Calculated properties

HfZrO4 (Pmmn) by PET-OMat-S (machine-learned potential) => volume 11.4 Å³ per atom
double perovskite LiSr$_{2}$ReO$_{6}$ (Fm$\bar{3}$m, no. 225) by r2SCAN => volume 12.1 Å³ per atom
Hf$_{4}$Nb (P$\bar{3}$m1, no. 164), at 1 GPa by PET-OMat-S (machine-learned potential) => volume 21.6 Å³ per atom
ordered MgBr$_{1.5}$I$_{0.5}$ (P3m1, no. 156), at 2 GPa by vdW-DF-cx => volume 26.8 Å³ per atom
AgTlSe$_{2}$ (I$\bar{4}$2d, no. 122), at 1.5 GPa by PBEsol => volume 27.5 Å³ per atom [observed: AgTlSe2 (P-31m) at ambient pressure: volume = 28.01 Å³/atom (diffraction)]
Hf2ZrSiO8 (Pmm2) by PBEsol => volume 10.5 Å³ per atom
RuOS (Pmn2$_{1}$, no. 31), -0.8% biaxial strain parallel to (001) by PBEsol => volume 11.8 Å³ per atom
MnPtSb (F-43m) by r2SCAN => volume 20.0 Å³ per atom [observed: volume = 19.86 Å³/atom (diffraction)]
RuIrO$_{4}$ (P2$_{1}$/c, no. 14), -3% biaxial strain parallel to (001) by MACE-MPA-0 (machine-learned potential) => volume 9.8 Å³ per atom
LuScTi$_{2}$O$_{7}$ (C2/m, no. 12) by r2SCAN => volume 13.7 Å³ per atom
LuTaN$_{2}$F$_{2}$ (P$\bar{4}$m2, no. 115) by PBE+rVV10L => volume 12.0 Å³ per atom
ZrMoN$_{2}$ (R$\bar{3}$m, no. 166), at 10 GPa by PBEsol => volume 10.4 Å³ per atom
h-MgO (P63/mmc), +0.75% uniaxial strain along [0001] by PBE => volume 11.4 Å³ per atom [observed: unstrained MgO (Fm-3m): volume = 9.35 Å³/atom (300 K, diffraction)]
HgZnPI (Pmm2, no. 25), -1% biaxial strain parallel to (001) by LDA => volume 26.8 Å³ per atom
BaPtSi$_{3}$ (I4mm, no. 107), -1.5% axial strain in the [001] direction by PBEsol => volume 19.1 Å³ per atom
Mo2N (I41/amd) by LDA => volume 11.6 Å³ per atom [observed: volume = 11.76 Å³/atom (diffraction)]